DFT results

We ran r2SCAN+U on FeVO4 (Pnma) and found that its total magnetic moment per atom is 0.00 Bohr magnetons per atom.
We ran r2SCAN+U on Mn2CrReO6 (R3) and found that its mean atomic volume is 10.8 Å3/atom.
We ran DFT (r2SCAN) on CsCuSe3 (P-1) and found that its computed lowest direct bandgap is 0.54 eV.
When beta-MoB2 is calculated with DFT-PBE, the mean atomic volume is 9.2 Å3/atom. Experiment gives MoB2 (P6/mmm) a volume of 8.14 Å³/atom (diffraction).